Simulation summary

Q: What does optB86b-vdW give for SnSiP in P-3m1, no. 164?
A: The density ρ is 4.27 g/cc, the energy above the lowest-energy combination of other phases is 63 meV per atom and the DOS at the Fermi level is 0.19 per eV per atom.

Q: What does r²SCAN give for Pt5InSi in P4/mmm?
A: The 300 K resistivity of 8-nm-wide square nanowires calculated with the r²SCAN functional is 30.3 micro-ohm cm.

Task: estimate the r²SCAN with spin-orbit coupling result for Ca2SrPN in Cc, no. 9.
Answer: r²SCAN band gap including spin–orbit coupling 1.44 eV

Task: estimate the r²SCAN result for NaNO3 (sodium nitrate) in R32, no. 155 (remark: without LO-TO splitting).
Answer: highest optical phonon frequency at Γ 1373 1/cm
When NaNO3 (R-3c) is measured, the highest zone-centre phonon is 1384 cm⁻¹ (powder, film, micro-Raman).

Q: What does r²SCAN give for In2AuNa in Cmcm, no. 63?
A: The enthalpy of formation is -0.38 eV per atom.

Q: What does r²SCAN give for Ni2CaSi2 in I4/mmm, no. 139?
A: The plasmonic figure of merit −ε′/ε″ at 633 nm is 0.88, the reflectance at 633 nm is 71 % and the polarization contrast in reflectance at 633 nm is 1 points.

Q: What does r²SCAN give for CaLiSb in Pnma, no. 62?
A: The theoretical band gap is 1.00 eV.

Task: estimate the r²SCAN+rVV10 result for SbBO4 in I-4, no. 82.
Answer: cell volume per atom 12.8 Å³ per atom

Q: What does r²SCAN give for PbRb2GeCl6 in Pc, no. 7?
A: The cell volume per atom is 32.1 Å³ per atom.

Q: What does r²SCAN give for Nb2ThSrO8 in C2, no. 5?
A: The total magnetic moment per atom is 0.00 μB per atom.

Task: estimate the r²SCAN+rVV10 result for BiLiI4 in P2/c, no. 13.
Answer: m_h* along the heaviest direction 3.83 m_0, density of states effective mass of holes m_dh 5.33 m_0, energy separation to the next band at the valence band maximum 0.14 eV, smallest separation ΔE_min to the next band for near-edge hole states 0.00 eV and mean valence-band hole mass parallel to the layers 1.52 m_0

Q: What does r²SCAN give for BeOsRuO in P3m1, no. 156?
A: The enthalpy of formation is -1.42 eV per atom.

Task: estimate the r²SCAN+rVV10 result for SiO2 (silica) in Cc, no. 9.
Answer: total magnetic moment per atom 0.00 μB per atom

Task: estimate the r²SCAN result for Pt3PdLi4H4 in P4/mmm, no. 123.
Answer: intrinsic resistivity at 300 K 3.3 micro-ohm cm

Task: estimate the PET-OMAD, quasi-harmonic to first order (on a structure that the potential relaxed and DFT didn't) result for TaSb in P6/mmm, no. 191.
Answer: orientationally averaged coefficient of linear thermal expansion α at 300 K from a machine-learned interatomic potential 7.8 ppm/K, MLIP-predicted mean CLTE, 300 K to 1000 K 8.1 ppm/K, Grüneisen parameter γ at 300 K (MLIP) 1.77, α_a(300 K) from a machine-learned interatomic potential 4.9 ppm/K, linear thermal expansion coefficient along the b axis at 300 K from a machine-learned potential 4.9 ppm/K and linear thermal expansion coefficient α_c at 300 K calculated with a machine learning interatomic potential 13.8 ppm/K

Q: What does r²SCAN with spin-orbit coupling give for Cu2Ga2Te3S in C2?
A: The r2SCAN spin splitting at the conduction band minimum is 17 meV, the Rashba coupling strength α_R at the bottom of the conduction band in r2SCAN is 0.81 eV Å, the r²SCAN single-axis weight of the spin polarisation at the bottom of the conduction band is 71 %, the overall single-axis fraction of the CBM spin texture (r2SCAN) is 71 % and the valley splitting at the valence band maximum (r2SCAN) is 0.000 meV.